DFT results

At the PET-MAD-S 1.6 (machine-learned potential) level, TiSi₃C₄ (space group P3m1, #156) shows a formation energy of -0.3 eV atom⁻¹.
According to PBEsol on HSE06 bands+SOC, Al2CO (space group P-4m2) (+3% biaxial strain in the (001) plane) has a direction-averaged μ_e at room temperature of 499.1 cm2/V·s, a directionally averaged electron mobility in the plane of the applied strain at room temperature of 287.9 cm2/V·s, an electron mobility μ_e normal to the strain plane at room temperature of 921.4 cm2/V·s, a hole mobility μ_h at room temperature (averaged over directions) of 67.18 cm2/V·s, an average μ_h in the strain plane at room temperature of 92.59 cm2/V·s and a hole mobility perpendicular to the strained plane at room temperature of 16.34 cm2/V·s.
According to PET-OMat-S (machine-learned potential), SrLa2Se3 (space group P-3m1) has a bulk modulus of 55 GPa.
At the DFT-LDA level, Hg₂Zn₄S₃Se₃ (space group P3m1, #156) (+1% uniaxial strain along [0001]) shows a calculated band gap of 0.4 eV.
According to DFT-LDA, Ti₃Si₅ (space group P6̄2m, #189) (on the lattice of Sc3Si5) has an average DOS within approximately ±0.2 eV of the Fermi level of 0.737 states/eV per atom.
According to GW (G0W0@HSE06), Ge3Si (space group R3m) has a calculated band gap of 1.1 eV.
At the r²SCAN level, ZrTa3Ge2 (space group I4mm) shows an average DOS within approximately ±0.2 eV of the Fermi level of 0.316 states/eV per atom, a direction-averaged Drude plasma frequency of 3.662 eV, an intraband plasma energy for polarisation parallel to the basal plane of 4.211 eV, a free-carrier plasma energy in the c direction of 2.184 eV, a ρ_0λ averaged over transport directions of 21.54 10⁻¹⁶ Ω m² and a basal-plane ρλ of 17.20 10⁻¹⁶ Ω m².
At the r²SCAN level, Y₂Ir₂Cu (space group Immm, #71) (-3% uniaxial strain along [010]) shows a longest Y–neighbour distance in the first coordination sphere of 3.562 Å and an average transverse strain of 1.185 %.
According to r2SCAN0, Sc₂InN₃ (space group P3̄m1, #164) has a calculated band gap of 3.1 eV.
At the HSE level, InGa₆P₇ (space group R3m, #160) (+2% biaxial strain in the (0001) plane, other dimensions held) shows a calculated band gap of 1.8 eV.
According to DFT-LDA, AlBN₂ (space group Cm, #8) (-0.5% biaxial strain in the (100) plane) has a volume per atom of 9 Å^3/atom.
At the RS-DDH level, BaSrHfPtO₆ (space group Cm, #8) shows a calculated band gap of 3.7 eV.
According to r2SCAN+D3(BJ), Cs₂NaAlBr₃F₃ (space group Fmm2, #42) (remark: doubtful: the cell and its end members may not have kept one structure) has a mixing energy relative to Cs₂NaAlF₆ and Cs₂NaAlBr₆ in the Fm3̄m structure of 48.22 meV/atom.
At the GGA-PBEsol level, MgBe₅S₂Te₄ (space group P3m1, #156) shows a lowest ω_opt(Γ) (< 0 if imaginary) of 27.95 cm-1.
According to PET-MAD-S 1.6 (machine-learned potential), Pt₆Al₂B (space group Fm3̄m, #225) has a volume per atom of 14 Å^3/atom.
According to PET-OMAD-S (machine-learned potential), HfRu2Ge (space group P4/mmm) has a bulk modulus of 218 GPa.
At the GGA-PBEsol level, La₄GaPS₂ (space group P2/m, #10) shows a Θ_D (elastic) of 284.0 K.
Measurements on LiCaBO3 (Pbca) find a volume of 10.30 Å³/atom (diffraction). At the r²SCAN level, LiCaBO₃ (space group P1̄, #2) shows a volume per atom of 11 Å^3/atom.
At the HSE level, Ba₂SrMn₂O₈ (space group R3̄m, #166) (+1.5% biaxial strain in the (0001) plane) shows a maximum spin magnetic moment on a single atom of 1.624 μB, a strain-induced change in total energy of 2.664 meV/atom and an average in-plane stress (tensile positive) of 1.845 GPa.
At the r²SCAN level, ordered Sc₀.₆₂₅Al₀.₃₇₅N (space group R3̄m, #166) shows a lowest ω_opt(Γ) (< 0 if imaginary) of 86.75 cm-1, an average lattice thermal conductivity at room temperature of 19.23 W m-1 K-1, a κ_L (⊥ c, 300 K) of 19.00 W m-1 K-1, a κ_L along the c axis at room temperature of 19.70 W m-1 K-1 and a mean phonon thermal conductivity κ_ph at room temperature, excluding phonon-isotope scattering of 19.23 W m-1 K-1.
At the PET-OMat-S (machine-learned potential) level, NbWSiP (space group Imm2, #44) shows a formation energy of -0.5 eV atom⁻¹.
According to rVV10, Te₃Se₅O₁₈ (space group R3, #146) (remark: doubtful) has an effective mass of electrons of 7.95 m_0.
In experiments on LaNi3Cu2 (P6/mmm), the band gap is 0 eV (Haucke compound, a metal, no gap). At the DFT-LDA level, LaNi₃Cu₂ (space group P6/mmm, #191) shows a calculated band gap of 0.0 eV.
According to GGA-PBEsol, ZnGePAs (space group R3m, #160) has a volume per atom of 21 Å^3/atom.